We ran r²SCAN on defect chalcopyrite In2HgSe4 and found that its calculated band gap is 1.05 eV. As measured, it has a band gap of 1.45 eV. When ZnTe is calculated with HSEsol, the electronic permittivity is 7.47. Experiment gives ZnTe (F-43m) an electronic permittivity of 7.28.